crystal, symmetry, case, theory, remark, result, experiment
tetragonal Nb₄N₃, -, "Mg at the Nb position (5-fold site), 5% Mg", DFT (r2SCAN), -, a-axis length 4.390 Å; c lattice constant 8.618 Å; avg. dopant–NN distance (5 neighbors) 2.167 Å; relative change in mean atomic volume -0.222 %, -
Cd₅ZnS₅Se, R3, "Te at the S position (site 3 of 3), 1 in 10", DFT (r2SCAN), -, a-axis length 7.219 Å; c lattice constant 20.38 Å; avg. dopant–NN distance (4 neighbors) 2.782 Å; relative change in mean atomic volume 2.670 %, -
Mn22AuC6, R3m, -, DFT (PBEsol), doubtful, a-axis length 7.354 Å; c lattice constant 17.73 Å, -
Hf₄NiSi, P4/mcc, -, DFT (r2SCAN), -, a-axis length 6.477 Å; c lattice constant 5.210 Å, -
Fr₂Se, -, "(110)-oriented film, about 15 Å thick", DFT (PBEsol), -, a-axis length 5.962 Å; lattice parameter b 8.431 Å; mean nearest-neighbour (NN) spacing 3.594 Å; thickness between the outermost atoms 12.03 Å, -
CdI2-type titanium(IV) telluride, -, "Nb at the Ti position, 1 in 9", r²SCAN+D3(BJ), -, a-axis length 3.765 Å; c lattice constant 6.597 Å; avg. dopant–NN distance (6 neighbors) 2.796 Å; relative change in mean atomic volume -0.094 %, -
RbCl2F, P4/mmm, -, hybrid DFT (HSE06), -, a-axis length 3.987 Å; c lattice constant 7.012 Å; crystal density 2.613 g cm⁻³; mean nearest-neighbour (NN) spacing 2.337 Å; average distance from Rb to its 4 nearest neighbors 2.819 Å, -
double perovskite Sr2AlTaO6, Fm-3m, "Nb substituting for Ta, 1 in 4", DFT (PBEsol), -, a-axis length 7.768 Å; avg. dopant–NN distance (6 neighbors) 1.976 Å; relative change in mean atomic volume -0.040 %, -
Cs2MnF5, P4/mmm, -, DFT (r2SCAN), not the ground state, a-axis length 6.370 Å; c lattice constant 4.272 Å, "a = 6.42, c = 4.229 Å (298 K, X-ray diffraction)"
Nb3Se5, P1, "S substituting for Se (site 4 of 10), 1 in 30", DFT (r2SCAN), -, a-axis length 6.083 Å; lattice parameter b 7.471 Å; c lattice constant 8.243 Å; avg. dopant–NN distance (4 neighbors) 2.542 Å; relative change in mean atomic volume -0.508 %, -
WIrO₄, Cmmm, -, DFT (r2SCAN), -, a-axis length 6.552 Å; lattice parameter b 6.705 Å; c lattice constant 3.043 Å; crystal density 10.93 g cm⁻³; mean nearest-neighbour (NN) spacing 1.972 Å; separation of the closest pair of atoms 1.923 Å, -
Cu2CdGeS4, I-42m, -, DFT (r2SCAN), -, a-axis length 5.499 Å; c lattice constant 10.47 Å, -
Ni₂AuSn₄, R3̄m, -, DFT (r2SCAN), -, a-axis length 4.235 Å; c lattice constant 26.62 Å, a = 4.226 Å (diffraction)
MnFe₄, R3̄m, "Cu at the Mn position, 1 in 7", DFT (PBEsol), -, a-axis length 3.934 Å; c lattice constant 12.06 Å; avg. dopant–NN distance (8 neighbors) 2.448 Å; relative change in mean atomic volume 0.177 %, -
γ-pentaniobium trisilicide, -, "Re at the Si position, 1 in 12", DFT (r2SCAN), -, a-axis length 7.561 Å; c lattice constant 5.260 Å; avg. dopant–NN distance (11 neighbors) 2.773 Å; relative change in mean atomic volume 0.826 %, -
InSiTe₃, P3̄1m, -, r²SCAN+D3(BJ), -, a-axis length 7.083 Å; c lattice constant 7.221 Å, -